DFT results

Q: What does PBEsol give for CsO₃Cl (P2₁/m, #11)?
A: The formation energy from the elements is -0.86 eV per atom.
Experimentally, CsO3Cl (R3m) has a formation enthalpy of -412 kJ/mol (298.15 K).

Q: What does PET-OMat-S (machine-learned potential) give for CrCo3 (R-3m)?
A: The formation energy from the elements is 0.10 eV per atom.

Task: estimate the PBEsol result for lanthanum scandate (LaScO₃) (P3m1, #156).
Answer: formation energy from the elements -3.42 eV per atom

Task: estimate the LDA result for CZTSe (Cu₂ZnSnSe₄) (Ama2, #40).
Answer: formation energy from the elements -0.30 eV per atom
Experimentally, Cu2ZnSnSe4 (I-4) has a formation enthalpy of -392 kJ/mol (calorimetry of direct synthesis from the elements).

Task: estimate the LDA result for GeBiSbS₄ (I4̄m2, #119).
Answer: formation energy from the elements -0.24 eV per atom

Task: estimate the PBEsol result for CuIn3 (Immm).
Answer: formation energy from the elements 0.07 eV per atom

Q: What does PBE give for In3Al2As4P (R3m)?
A: The formation energy from the elements is -0.32 eV per atom.

Task: estimate the MACE-MPA-0+D3(BJ) (machine-learned potential) result for NaPbI3 (Pm-3m).
Answer: formation energy from the elements -0.93 eV per atom